In experiments on unstrained OsSe2 (Pa-3), the volume is 17.52 Å³/atom (diffraction). When pyrite-type OsSe2 (-2.4% biaxial strain in the (001) plane) is calculated with MACE-MPA-0 (machine-learned potential), the atomic volume is 17.3 Å3/atom.
We ran PBE on LaGd3S6 (P3m1) and found that its atomic volume is 24.8 Å3/atom.